## NbV2C2 in R-3m
DFT (r2SCAN) results
density of states within about 0.4 eV of the Fermi energy: 0.513 states/eV per atom

## (100) Ag3Te surface in I4/mmm, film thickness 10.7 Å
r2SCAN+D4+SOC results
density of states within about 0.2 eV of the Fermi energy: 0.155 states/eV per atom

## Ba2CdAsBi in Cmc21, (110) surface, 4.6 Å film
HISS results
remark: doubtful: it includes the strain energy of another functional's geometry
surface energy: 0.48 J m⁻²

## Cs2TaI6 in Fm-3m, (111) surface, 19.7 Å film
DFT (PBEsol) results
surface energy: 0.07 J m⁻²

## Y2ZnIn in Fm-3m
r2SCAN+SOC results
ΔH_f: -0.52 eV/atom

## Y3RhPd2In2Sn in Cm, neutral tin-on-indium antisite (SnIn), 27-site supercell
hybrid DFT (HSE06) results
density of states within about 0.4 eV of the Fermi energy: 0.491 states/eV per atom

## Ta3V3O13 in Cm, nitrogen atom occupying an oxygen lattice site (N_O) (site 12 of 13), 1/26 substitution
sX-LDA results
cell spin magnetic moment: 7 Bohr magnetons
largest local spin magnetic moment μ_spin: 1.947 Bohr magnetons

## Ca2Sn2AsP, (110) thin film, thickness ≈ 12 Å
hybrid DFT (HSE06) results
density of states within about 0.2 eV of the Fermi energy: 0.216 states/eV per atom

## (010) Ni3Si4 surface in C2/m, film thickness 9.0 Å
DFT (PBEsol) results
density of states within about 0.2 eV of the Fermi energy: 0.445 states/eV per atom

## HfTi5Te18 in P1
r2SCAN+D3(BJ) results
density of states within about 0.4 eV of the Fermi energy: 0.328 states/eV per atom
mixing enthalpy with respect to P21/m HfTe3 and P21/m TiTe3: 2.979 meV atom⁻¹

## Hf2SnSe5Te in Cm, sheet, 1 layer
rVV10 results
energy of cleavage: 0.36 J m⁻²

## CdI2-type titanium ditelluride, germanium atom occupying a tellurium lattice site (GeTe), 1/18 substitution
HSE06+D3(BJ) results
remark: doubtful: it includes the strain energy of another functional's geometry
substitution energy: 2.19 eV

## VPt3S8 in P-3m1, bismuth atom occupying a platinum lattice site (Bi_Pt) (site 1 of 2), 1/9 substitution
DFT (LDA) results
remark: doubtful
cell spin magnetic moment: 3.404 Bohr magnetons

## Ba2BiNbO6 in R3, neutral native barium interstitial (Ba_i), relative to the pure elements, supercell of 30 atoms
SCAN+rVV10 results
remark: doubtful: it includes the strain energy of another functional's geometry
defect formation enthalpy ΔH_f: 1.33 eV

## ScAl5As5Se in P1
DFT (PBEsol) results
volumetric mass density: 4.715 g/cm3
average nearest-neighbor distance: 2.593 Å
cell parameter a: 6.484 Å
b: 6.490 Å
unit-cell edge length c: 6.492 Å
Sc–neighbour distance averaged over the 6 closest atoms: 2.721 Å

## Ga7P3As4 in R3m, neutral As vacancy (site 2 of 4), 42-atom cell, from the pure elements
DFT (PBEsol) results
defect formation enthalpy ΔH_f: 3.09 eV

## La4FeNiO8 in C2/m
N12 results
density of states within about 0.4 eV of the Fermi energy: 0.341 states/eV per atom
spin polarisation in the vicinity of the Fermi level: -56.44 %
largest local spin magnetic moment μ_spin: 2.816 Bohr magnetons

## LiBr (lithium bromide) in F-43m, neutral missing lithium atom (VLi), 54-site supercell
hybrid DFT (HSE06) results
computed width of the largest electronic gap close to E_F: 5.703 eV
computed E_gap (HOMO-LUMO): 0.000 eV
cell spin magnetic moment: 1 Bohr magnetons
largest local spin magnetic moment μ_spin: 0.141 Bohr magnetons
observed: undoped LiBr (Fm-3m): band gap = 7.6 eV

## La4RuZn3 in Fmmm
DFT (r2SCAN) results
volumetric mass density: 7.005 g/cm3
average nearest-neighbor distance: 3.167 Å
Ru–neighbour distance averaged over the 8 closest atoms: 3.151 Å

## Rb2AgNbS4, (010) thin film, thickness ≈ 14 Å
vdW-DF-cx results
ionization potential (IP): 4.61 eV

## LaSc2Al2 in P4/mbm, (100) surface, 12.8 Å film
HISS+SOC results
remark: doubtful: it includes the strain energy of another functional's geometry
surface energy: 1.43 J m⁻²

## (100) CaRuCoAs2 surface in I-4m2, film thickness 7.9 Å
DFT (LDA) results
computed VBM–CBM gap: 0.00 eV

## V11Ir in C2/m, neutral missing vanadium atom (Va_V) (site 2 of 5), 24-site supercell
SOGGA results
density of states within about 0.4 eV of the Fermi energy: 1.311 states/eV per atom

## LiLa2FeO6 in R-3
vdW-DF-cx results
remark: not the ground state
largest local spin magnetic moment μ_spin: 2.329 Bohr magnetons